Computed values

- Pd4S in P-421c, +1% uniaxial strain along [110]: TASK density of states within about 0.2 eV of the Fermi level 0.483 states/eV per atom
- Al$_2$TeSe$_4$ in I4/m, No. 87: DFT (r2SCAN) formation energy -0.73 eV per atom
- tetragonal KN3 in I4/mcm: r2SCAN+D3(BJ) lowest optical phonon at the zone centre (negative if imaginary) 107.9 cm⁻¹, mean electronic relative permittivity 2.514, long-wavelength refractive index (mean over directions) 1.586, birefringence (extraordinary less ordinary index) -0.226; vs experimental value: electronic permittivity = 2.3, size of the birefringence = 0.14 (at 589 nm, approximate value)
- Mn2C in I4/mcm: mBEEF formation energy 0.34 eV per atom
- In$_3$Al$_2$N$_4$As in R3m, No. 160, -2% biaxial strain in the (10-10) plane: DFT (PBEsol) lattice constant c 42.90 Å, density 5.775 g/cm³, mean distance to the nearest neighbour 2.030 Å, shortest distance from In to its first shell of neighbours 2.117 Å, longest distance from In to its first shell of neighbours 2.166 Å, strain normal to the (10-10) plane 1.899 %
- Mg6Ga2N in Fm-3m: PET-OMAD-S (machine-learned potential) shear modulus (Hill average) 31.50 GPa, Young's modulus (Hill average) 79.26 GPa, elastic constant C11 85.68 GPa, elastic constant C12 39.06 GPa, elastic constant C44 38.54 GPa, Poisson's ratio (Hill average) 0.258
- CdPb3Se3Te in R3m: hybrid DFT (HSE06) calculated smallest direct gap 1.973 eV
- Ca$_3$NBi in P6$_3$/mmc, No. 194: MACE-MPA-0 (machine-learned potential) volume 25.6 Å³ per atom; vs experimental value: Ca3NBi (Pm-3m): volume = 23.36 Å³/atom (diffraction)
- Ga$_3$N$_2$As in P3m1, No. 156, -2% biaxial strain in the (10-10) plane: DFT (r2SCAN) density of states within about 0.4 eV of the Fermi level 0.070 states/eV per atom, energy relative to the unstrained cell 9.706 meV/atom, mean in-plane stress, positive in tension -5.433 GPa
- YAg$_5$Sb in P4/mmm, No. 123: DFT (r2SCAN) density of states within about 0.2 eV of the Fermi level 0.479 states/eV per atom
- V2InN in R-3m: MACE-MPA-0 (machine-learned potential) lowest optical phonon at the zone centre (negative if imaginary) 57.71 cm⁻¹
- Cs3Ga3Sb2AsH3 in R3: LAK (remark: doubtful) hole mass (harmonic mean over directions) 0.151 m_e